Crystal, Space group, Functional, Remark, Bulk over shear modulus, Longitudinal sound speed [km/s], Transverse sound speed [km/s], Mean sound speed [km/s], Debye temperature [K], Minimum lattice thermal conductivity [W/(m K)], observed
Cu2 Nb1 Pd9, P4/mmm, DFT (r2SCAN), "metallic, and in good metals electrons carry most of the heat", 3.01, 4.87, 2.34, 2.63, 320, 0.89, -
Rb2PO3F (rubidium monofluorophosphate), Pnma, DFT (r2SCAN), -, 2.50, 3.58, 1.83, 2.05, 232, 0.58, -
monoclinic silver carbonate, -, DFT (r2SCAN), -, 3.88, 3.78, 1.66, 1.87, 240, 0.73, -
Ba1 Ga2 Mg2 N4, Cm, DFT (r2SCAN), -, 1.57, 6.72, 3.94, 4.37, 549, 1.4, -
Ca1 F6 Sn1, Fm-3m, DFT (r2SCAN), -, 2.50, 5.59, 2.86, 3.20, 359, 0.89, -
A-site-ordered perovskite LaCu3Ru4O12, -, DFT (r2SCAN), "metallic, and in good metals electrons carry most of the heat", 2.59, 6.94, 3.50, 3.93, 535, 1.6, "Debye temperature 480 K (polycrystal, calorimetric, T³ term of the heat capacity)"
antiperovskite Sc3AlC, Pm-3m, DFT (r2SCAN), "metallic, and in good metals electrons carry most of the heat", 1.17, 8.46, 5.35, 5.88, 665, 1.5, -
Al1 Fe2 Rh4 Zn1, P4/mmm, DFT (r2SCAN), "metallic, and in good metals electrons carry most of the heat", 1.93, 6.16, 3.41, 3.80, 477, 1.3, -